First-principles data

KGdAc<sub>2</sub>O<sub>4</sub>I<sub>2</sub> in P4/mmm by PBEsol ΔSCF, scaled to measurement => estimated E<sub>abs</sub> (Ce³⁺, lowest 4f→5d) 2.59 eV
Sr<sub>2</sub>Al<sub>2</sub>O<sub>5</sub> in Ima2 by r2SCAN+U ΔSCF, scaled to measurement => estimated E<sub>abs</sub> (Ce³⁺, lowest 4f→5d) 3.44 eV
Cs<sub>3</sub>Y<sub>2</sub>I<sub>9</sub> in R-3c by PBEsol ΔSCF, scaled to measurement => estimated E<sub>abs</sub> (Ce³⁺, lowest 4f→5d) 3.29 eV
Li<sub>3</sub>SrSiO<sub>3</sub>N in P-1 by r2SCAN+U ΔSCF, scaled to measurement => estimated E<sub>abs</sub> (Ce³⁺, lowest 4f→5d) 2.63 eV
SrAlSiN3 in Cc by PBEsol ΔSCF, scaled to measurement => estimated E<sub>abs</sub> (Ce³⁺, lowest 4f→5d) 2.93 eV
Cs2LuYSi2S8 in P1 by PBEsol ΔSCF, scaled to measurement => estimated E<sub>abs</sub> (Ce³⁺, lowest 4f→5d) 2.92 eV
yttrium oxyiodide in P4/nmm by r2SCAN+U ΔSCF, scaled to measurement => estimated E<sub>abs</sub> (Ce³⁺, lowest 4f→5d) 3.20 eV
KGdI<sub>4</sub> in P2/m by PBEsol ΔSCF, scaled to measurement => estimated E<sub>abs</sub> (Ce³⁺, lowest 4f→5d) 3.15 eV